DFT results

Mg3Sb2P4 in P-43m was studied in GGA-PBEsol, where its formation enthalpy equals -0.08 eV per atom.
As measured, C (R-3m) has a volume of 8.74 Å³/atom (diffraction). Within rev-vdW-DF2, rhombohedral graphite (C) in R-3m is found to have a V/N of 8.8 Å3/atom.
Within SCAN, a (001) slab of anatase-type ZrO$_2$ (13.5 Å film) is found to have an E$_{vac}$ − E$_{VBM}$ of 6.19 eV.
A substitutional Zr impurity at the Sc site (Zr$_\text{Sc}$) (site 1 of 2) in YSc$_2$InN$_4$ in I-4m2 (1 in 8) was studied in PW91 (remark: doubtful: it includes the strain energy of another functional's geometry), where its ΔE$_{sub}$ equals 0.40 eV.
Within RPBE, the (11-20) surface of Mg2Cd2Se3Te in P3m1 (11.0 Å film) is found to have an E$_{vac}$ − E$_{VBM}$ of 5.69 eV.
Within PET-OMat-S (machine-learned potential), a neutral vacant Si site (Va$_\text{Si}$) in GdRuPdSi$_2$ in I-4m2 (25-atom cell, from the pure elements) is found to have a ΔE$_f$ of 3.01 eV.
Within LDA, La$_3$Al$_{11}$ in C2/m is found to have a density of electronic states g(E) within roughly 0.4 eV on either side of the Fermi level of 0.388 states/eV per atom.
Within GGA-PBEsol, a (110) slab of CsCl-type IrAl (8.5 Å film) is found to have a mean nearest-neighbour distance of 2.544 Å, an extent of the slab's atomic coordinates along the surface normal of 6.568 Å and a minimum interatomic distance of 2.501 Å.
Within GGA-PBEsol, a substitutional Si impurity at the In site (Si$_\text{In}$) in wurtzite InAs in P6$_3$mc (12.5% Si) is found to have a lattice constant a of 4.285 Å, a lattice constant c of 6.914 Å, a mean distance between the dopant and its 4 nearest neighbours of 2.440 Å and a per-atom volume change ΔV/V$_0$ of -2.611 %.
Within PBE+D3(BJ), a neutral N vacancy (next to 4 Si) in GeSi5N8 in R-3m (28-atom cell, from the pure elements) (remark: doubtful: it includes the strain energy of another functional's geometry) is found to have a ΔE$_f$ of 5.68 eV.
Within MS2, a substitutional As impurity at the S site (As$_\text{S}$) in 2H-MoS$_2$ (under +2% of biaxial strain in the (0001) plane, 25% As) (remark: doubtful) is found to have a net spin magnetisation per cell of 0.487 μ_B and a highest spin magnetic moment among all atomic sites of 0.229 μ_B.
A neutral As-on-Ga antisite defect (As$_\text{Ga}$) (site 2 of 2) in Ga$_2$AlAs$_3$ in P3m1 (under +3% of biaxial strain in the (0001) plane ({111} on the underlying cubic axes), 24-atom cell) was studied in LDA, where its theoretical energy separation between the highest filled and lowest empty states equals 0.000 eV.
Ge2SiC in Pmn21 was studied in GGA-PBEsol, where its V/N equals 15.0 Å3/atom.
Within GGA-PBEsol, Sr3ZrTi2O9 in P-3 is found to have a theoretical largest energy gap near the Fermi level of 2.230 eV and a theoretical energy separation between the highest filled and lowest empty states of 2.230 eV.
Experiment gives InGaP2 (R3m) a band gap of 1.8 eV (spontaneously ordered sample, approximate value). Within HSE06@PBE, CuPt-ordered InGaP$_2$ is found to have a theoretical min. direct gap of 1.477 eV.
Within PET-OMat-S (machine-learned potential), Al4Sb3P in P-43m is found to have a V/N of 27.6 Å3/atom.